DFT results

Compound, Space group, System, Theory, Remark, Result, experimental value
Ru2CoSn, Fm-3m, -, DFT-PBEsol, -, lowest ω_opt(Γ) (< 0 if imaginary) 180.1 cm⁻¹, -
Sb2Se3, Pnma, -2% biaxial strain in the (100) plane, PBE+D3(BJ), -, atomic volume 25.9 A^3/atom, unstrained Sb2Se3 (Pnma): volume 27.09 Å³/atom (diffraction)
Sn2SiGeO8, Cmmm, -, rigid-ion Morse (force field), without LO-TO splitting, ω_max(Γ) 932 cm⁻¹, -
barium diselenide (BaSe2), #139, -, DFT-PBEsol, doubtful: it relaxed to a cell whose proportions differ from the given one's by over 8%, electron band mass 0.83 mₑ, -
spinel MnIn2O4, -, -, DFT (LDA), -, magnetization M 0.00 μB/atom, -
1T-stannic sulfide, -, +5.4% shear strain between [1-100] and [0001], PBE+D3(BJ), -, calculated smallest direct gap 1.699 eV, unstrained SnS2 (P-3m1): smallest direct gap 2.88 eV (optical measurement)
Ag5CuSn2, #6, -, PET-OMat-S (machine-learned potential), -, G_VRH 15.61 GPa; polycrystalline Young's modulus (Hill) 43.79 GPa, -
TiMoAl4, #38, -, EAM (force field), doubtful: it relaxed to a cell whose proportions differ from the given one's by over 8%, atomic volume 17.2 A^3/atom, -
ordered In0.5Ga0.5S, #187, -, PET-OMAD-S+D3(BJ) (machine-learned potential), -, formation enthalpy -0.64 eV/atom, -
CaZn2Cu3, #65, -3% uniaxial strain along [100], PW91, "doubtful: the k-mesh, or the interpolation on it, may be too coarse", DOS within ~0.2 eV of EF 0.464 states/eV per atom, -
InScAl2N4, Pm, -, DFT-PBE, -, mean distance between the scandium site and the 4 closest atoms 2.099 Å, -
ordered Zr0.5Ti0.5C, #166, -, DFT-r2SCAN, -, mass density 5.828 g/cm³; mean nearest-neighbour (NN) spacing 2.242 Å; lattice constant a 3.209 Å; lattice parameter c 15.63 Å; mean distance between the titanium site and the 6 closest atoms 2.219 Å, -
15R-zinc monosulfide, -, +6.75% shear strain between [11-20] and [1-100], DFT-PBEsol, -, mean nearest-neighbour (NN) spacing 2.310 Å; minimum first-shell coordination distance d_min of Zn 2.310 Å; longest Zn bond length in the first coordination shell 2.336 Å, -
cesium hexafluorostannate(IV) (Cs2SnF6), #225, -, PET-MAD-S 1.6 (machine-learned potential), -, formation enthalpy -3.01 eV/atom, -
ordered ZnS0.5Te0.5, #115, -2% biaxial strain in the (001) plane, DFT-PBEsol, -, atomic volume 22.9 A^3/atom, -
LiFeAs, P4/nmm, on the lattice of MnFeAs, DFT-PBE, -, DOS within ~0.4 eV of EF 0.606 states/eV per atom; largest local spin magnetic moment μ_spin 0.412 μ_B, -
PbSi3C3Sn, #156, -, WC, doubtful: it includes the strain energy of another functional's geometry, formation enthalpy 0.41 eV/atom, -
magnesium germanium nitride (MgGeN2), #156, -, PBE+D3(BJ), doubtful, G_VRH 64.63 GPa; polycrystalline Young's modulus (Hill) 164.9 GPa; elastic modulus C11 219.0 GPa; elastic modulus C12 87.11 GPa; elastic modulus C13 56.85 GPa; elastic modulus C33 266.0 GPa, -
CrSeO4, #15, -, TPSS, doubtful: it includes the strain energy of another functional's geometry, formation enthalpy -0.85 eV/atom, -
ordered InP0.5As0.5, #115, +1% biaxial strain in the (001) plane, PBE+D3(BJ), -, atomic volume 27.2 A^3/atom, -
Mo2S3Se, P3m1, +0.5% uniaxial strain along [11-20], HSE06@PBE, -, calculated smallest direct gap 1.923 eV, -
Cs2YAsSe, #187, "+2.4% uniaxial strain along [11-20], other dimensions held", PET-OMat-S (machine-learned potential), doubtful: it relaxed to a cell whose proportions differ from the given one's by over 8%, strain energy 3.069 meV/atom; longitudinal stress in uniaxial tension (+) or compression (−) 0.794 GPa, -
Al3PAs2, #156, -, SCAN, -, directionally averaged hole effective mass (harmonic mean) 0.328 mₑ, -
sellaite (magnesium difluoride), -, "-4.5% uniaxial strain along [100], other dimensions held", WC, -, strain energy 7.949 meV/atom; longitudinal stress in uniaxial tension (+) or compression (−) -5.170 GPa, -